Calculated properties

demicheleite-(Br) (bismuth sulfide bromide) [No. 62] (+1.2% uniaxial strain along [010]) was studied in DFT (LDA), where its calculated band gap equals 1.75 eV. Experimentally, unstrained BiSBr (SbSI type, Pnma) has a band gap of 1.88 eV.
In3Li5O4 [No. 8] was studied in DFT-PBEsol, where its calculated band gap equals 0.00 eV.
PbCdSTe [No. 59] was studied in DFT-r2SCAN, where its calculated band gap equals 0.36 eV.
Within DFT-HSE06, 4H-silicon carbide (at 15 GPa) is found to have a calculated band gap of 3.23 eV. As measured, SiC (4H, P63mc) at ambient pressure has a band gap of 3.1 eV (298 K).
Within DFT-HSE06, a sheet of GaSe (+2% biaxial strain in its plane) is found to have a calculated band gap of 2.59 eV.
Within DFT-HSE06, Hf2GeTiO8 [No. 25] is found to have a calculated band gap of 2.87 eV.
Within DFT-HSE06, an ultrathin sheet of Bi2ScSbSe2Te4 is found to have a calculated band gap of 1.32 eV.
Within DFT (LDA), AuBiH4 [No. 65] is found to have a calculated band gap of 0.00 eV.
Within revPBE, FeNi [P3m1] is found to have a calculated band gap of 0.00 eV.
Ga4P3N [Cm] (+2.4% biaxial strain in the (010) plane) was studied in PBEsol+D3(BJ), where its calculated band gap equals 0.00 eV.
ringwoodite (magnesium orthosilicate) was studied in HSE06+D3(BJ), where its calculated band gap equals 6.81 eV. When Mg2SiO4 (forsterite, Pnma) is measured, the band gap is 8.4 eV (single crystal).
Within PBE0, Cu2InGaO4 [No. 187] (+1.5% uniaxial strain along [0001]) is found to have a calculated band gap of 2.30 eV.
Within HSE06@PBE, GaAlSb2 [P3m1] is found to have a calculated band gap of 0.79 eV.
β-NaFeO2-type zinc germanium nitride (+3% biaxial strain in the (001) plane) was studied in HSE06@PBE, where its calculated band gap equals 2.82 eV. In the lab, unstrained ZnGeN2 (orthorhombic, Pna21) shows a band gap of 3.3 eV.
Within LAK, Pd3Ru2PtSi3 [Amm2] (+1% biaxial strain in the (001) plane) is found to have a calculated band gap of 0.00 eV.
Ga3AlO6 [No. 146] (+1% biaxial strain in the (0001) plane) was studied in PBE0@PBE, where its calculated band gap equals 5.20 eV. Experimentally, Al0.5Ga1.5O3 (alloy, monoclinic beta, C2/m) has a band gap of 5.15 eV (film, XPS energy loss onset).